{"formula": "Al₅Ni₂Ti", "case": "film with its surfaces parallel to the (100) planes, ca. 8 Å thick, in the ordered crystal's own setting, outermost Al sites occupied by Si", "xc": "DFT (PBEsol)", "D(E) averaged from about 0.2 eV below to about 0.2 eV above EF [states/eV per atom]": 0.517}
{"formula": "RuSrGe₃(100) surface", "sg": "I4mm", "case": "film 11.1 angstroms in thickness", "xc": "DFT (r2SCAN)", "WF [eV]": 3.8}
{"formula": "BiZrCd", "sg": "P4/nmm", "xc": "DFT (r2SCAN)", "unit-cell parameter a [Å]": 4.547, "c-axis length [Å]": 7.326, "mass density [g/cm^3]": 9.049, "average nearest-neighbor distance [Å]": 3.048, "average distance d_avg from Zr to the 12 nearest atoms [Å]": 3.161}
{"formula": "K₂N₂O₅", "sg": "P1", "case": "V_O⁰ (site 5 of 5), relative to the pure elements, supercell of 54 atoms", "xc": "DFT (PBEsol)", "formation enthalpy [eV]": 3.0}
{"formula": "SnCa₆GeO₂", "sg": "Pmma", "xc": "SevenNet-l3i5+D3(BJ) (machine-learned potential)", "formation enthalpy [eV/atom]": -1.7}
{"formula": "MgMoN2", "sg": "P63/mmc", "case": "(11-20) surface, 7.2 Å film", "xc": "r²SCAN+D3(BJ)", "ionization potential [eV]": 3.7}
{"formula": "Sr₇Ba₂(10-10) surface", "sg": "P-3m1", "case": "film 11.6 angstroms in thickness", "xc": "r²SCAN+D3(BJ)+SOC", "D(E) averaged from about 0.2 eV below to about 0.2 eV above EF [states/eV per atom]": 1.668}
{"formula": "RhSrF₆(11-20) surface", "sg": "R-3m", "case": "film 3.6 angstroms in thickness", "xc": "DFT (PBEsol)", "D(E) averaged from about 0.2 eV below to about 0.2 eV above EF [states/eV per atom]": 0.911, "spin polarization ratio near the Fermi energy [%]": -97.24, "maximum spin magnetic moment on a single atom [μB]": 0.592}
{"formula": "IrWO₄", "sg": "Cmmm", "xc": "DFT (PBEsol)", "D(E) averaged from about 0.2 eV below to about 0.2 eV above EF [states/eV per atom]": 0.267}
{"formula": "GeSi₁₅", "sg": "Amm2", "case": "Heᵢ⁰, Si-rich limit, 32-atom supercell", "xc": "DFT (PBEsol)", "formation enthalpy [eV]": 1.0}
{"formula": "Fe₂Ge", "case": "film with its surfaces parallel to the (10-10) planes, thickness ~11 Å, Co replacing the outermost Fe atoms", "xc": "DFT (r2SCAN)", "D(E) averaged from about 0.2 eV below to about 0.2 eV above EF [states/eV per atom]": 0.603, "spin polarization ratio near the Fermi energy [%]": -48.07, "maximum spin magnetic moment on a single atom [μB]": 2.808}
{"formula": "β-CuCNS", "sg": "#186", "case": "B substituting for Cu, 1 out of 8", "xc": "r²SCAN+rVV10", "calculated largest energy gap near the Fermi level [eV]": 0.733, "calculated energy of the lowest unoccupied state relative to the highest occupied state [eV]": 0.000, "experimental value": "undoped CuCNS (P63mc): band gap = 3.6 eV"}
{"formula": "InAlSb2", "sg": "P-4m2", "case": "neutral Sb vacancy (next to 4 Al), 32-atom cell, from the pure elements", "xc": "DFT (PBEsol)", "formation enthalpy [eV]": 3.3}
{"formula": "PtN₂O₂", "sg": "R-3m", "case": "Ag_Pt, 1/7 substitution", "xc": "N12", "remark": "doubtful", "calculated largest energy gap near the Fermi level [eV]": 0.733}
{"formula": "clinopyroxene MgGeO₃", "sg": "C2/c", "case": "Mo_Mg (site 2 of 2), 12.5% Mo doping", "xc": "DFT (r2SCAN)", "unit-cell parameter a [Å]": 9.635, "lattice parameter b [Å]": 8.968, "c-axis length [Å]": 5.227, "mean dopant–neighbour distance over the 6 closest atoms [Å]": 2.136, "relative change in volume per atom [%]": 1.949}
{"formula": "AlTiLaGe₂", "sg": "I-4m2", "case": "W_Ti, 1/5 substitution", "xc": "DFT (PBEsol)", "D(E) averaged from about 0.4 eV below to about 0.4 eV above EF [states/eV per atom]": 0.740}
{"formula": "MnTlLi₂Br₆(100) surface", "sg": "P-1", "case": "film 15.6 angstroms in thickness", "xc": "DFT (r2SCAN)", "average nearest-neighbor distance [Å]": 2.588, "z_max − z_min of the slab's atomic positions [Å]": 15.91, "shortest interatomic distance [Å]": 2.455}
{"formula": "MoWGeSi₃", "sg": "P4mm", "case": "In_Si (next to 1 Ge, 4 Mo, 4 Si and 1 W), biaxial ε∥ = +0.75% on (001), 16.7% In", "xc": "DFT (PBEsol)", "unit-cell parameter a [Å]": 3.249, "c-axis length [Å]": 8.177, "mean dopant–neighbour distance over the 10 closest atoms [Å]": 2.729, "relative change in volume per atom [%]": 3.572}
{"formula": "Bi₂Cs₃Br₉ perovskite", "case": "I_Br (next to 1 Bi), 1/18 substitution", "xc": "r²SCAN+D3(BJ)", "remark": "doubtful: the cells may differ in a second way, such as a distortion that only some of them made, so their differences needn't come from the stated change", "calculated largest energy gap near the Fermi level [eV]": 2.842, "calculated energy of the lowest unoccupied state relative to the highest occupied state [eV]": 2.842, "experimental value": "Bi2Cs3Br9 (P-3m1): band gap = 2.54 eV (undoped)"}
{"formula": "Pb₂SeTe", "sg": "Pm", "case": "Bi_Te (site 3 of 3), 1/6 substitution", "xc": "r²SCAN+rVV10", "calculated largest energy gap near the Fermi level [eV]": 0.338, "calculated energy of the lowest unoccupied state relative to the highest occupied state [eV]": 0.000, "experimental value": "undoped PbSe0.5Te0.5 (alloy, Fm-3m): band gap = 0.3 eV (300 K, optical gap)"}
{"formula": "SrPdTe", "sg": "P-6m2", "case": "neutral Te vacancy (site 2 of 2), 36-atom cell, from the pure elements", "xc": "PET-MAD-S 1.6 (machine-learned potential)", "formation enthalpy [eV]": 3.7}
{"formula": "Bi₅Y₆Te(010) surface", "sg": "C2/m", "case": "film 13.2 angstroms in thickness", "xc": "DFT (PBEsol)", "D(E) averaged from about 0.2 eV below to about 0.2 eV above EF [states/eV per atom]": 0.397}
{"formula": "TlRbI₂(11-20) surface", "sg": "R3m", "case": "film 7.4 angstroms in thickness", "xc": "DFT (r2SCAN)", "surface formation energy [J/m^2]": 0.2}
{"formula": "CaO₂(010) surface", "sg": "C2/c", "case": "film 8.9 angstroms in thickness", "xc": "hybrid DFT (HSE06)", "calculated band gap Eg [eV]": 3.2}